First-principles data

Crystal; Space group; Theory; E_form [eV/atom]; experiment
B11 ZrAg; P4/nmm; rVV10; -0.13; -
thallium cadmium sulfate (Tl2Cd2(SO4)3); #198; revPBE; -1.20; -
cubic barium tin oxide; -; PBE+D3; -2.29; -
Heusler AlZrPd2; #225; r²SCAN-L; -0.76; -
hexavanadium tridecaoxide (V6O13); #12; r²SCAN; -2.59; formation enthalpy = -4456 kJ/mol (298 K)
normal spinel magnesium aluminum oxide; -; r²SCAN+rVV10; -3.31; formation enthalpy = -2299.3 kJ/mol, or -3.4044 eV/atom (spinel, 298 K)
CsCdInTe3; C2/c; AM05; -0.62; -
wurtzite CdS; P63mc; PBE0; -0.79; formation enthalpy = -0.84 eV/atom (α (hexagonal), 298 K)
Sn3Hf5; #193; PET-OMat (a learned potential that was trained on PBE), at its own relaxed structure and not DFT's; -0.37; -
V4KO10; #63; revTPSS; -2.31; -
Mg3Cd; P63/mmc; rev-vdW-DF2; -0.08; formation enthalpy = -22.6 kJ/mol for Mg3Cd (DO19)
tetragonal diplatinum silicide; -; optB86b-vdW; -0.67; formation enthalpy = -213 kJ/mol (298 K)
T′-neodymium cuprate; -; optB86b-vdW; -2.75; -
tetragonal bismuthyl bromide; -; SCAN; -1.10; formation enthalpy = -297 kJ/mol
cubic double perovskite barium zinc tungstate; -; optB86b-vdW; -2.67; -
NaInO2; R-3m; rVV10; -1.79; -
alpha-BeH2; Ibam; r²SCAN+rVV10; -0.10; BeH2 (amorphous): formation enthalpy = -19 kJ/mol, or -0.0656 eV/atom
InBa3S4Cl; #140; revPBE; -1.74; -
bismuth telluride chloride (BiTeCl); #186; GGA-PBEsol; -0.60; formation enthalpy = -165.2 kJ/mol (298 K, from decomposition vapour pressure data)
lacunar spinel V4AlS8; #216; PBE+D3; -1.04; -
columbite manganese niobate; -; r²SCAN; -2.76; -
2H-tin(IV) sulfide; -; r²SCANh; -0.49; formation enthalpy = -167 kJ/mol (298 K)
indium(I) bromide (InBr); #63; MACE-MPA-0 (a learned potential that was trained on PBE), at its own relaxed structure and not DFT's; -0.68; formation enthalpy = -175.3 kJ/mol (298.15 K)
dysprosium vanadate (DyVO4); #141; rVV10; -3.23; -
lanthanum orthoferrite perovskite; #62; r²SCAN+rVV10; -2.85; formation enthalpy = -1351 kJ/mol (compiled experimental thermochemistry)
D03 triiron aluminide; -; vdW-DF2; -0.20; formation enthalpy = -78 kJ/mol (assessed experimental data)
o-silicon phosphide; -; PET-OMATPES (a learned potential that was trained on r²SCAN), at its own relaxed structure and not DFT's; -0.17; formation enthalpy = -62 kJ/mol (298 K, relative to white phosphorus)
BiTaO4; Pnna; r²SCAN; -2.43; -
cadmium arsenide (Cd3As2); #142; HSE06+D3; -0.08; formation enthalpy = -38.1 kJ/mol
Ti5Ge3; #193; MACE-MPA-0 (a learned potential that was trained on PBE), at its own relaxed structure and not DFT's; -0.70; formation enthalpy = -558 kJ/mol (give or take 0.052, by the third law with an estimated entropy, at 298 K, by Knudsen effusion mass spectrometry)
Cs2Ag2TiS4; P42/mcm; GGA-PBEsol; -1.04; -
orthorhombic silicon diselenide; -; vdW-DF3-opt2; -0.36; formation enthalpy = -180 kJ/mol (298 K, thermochemical tables)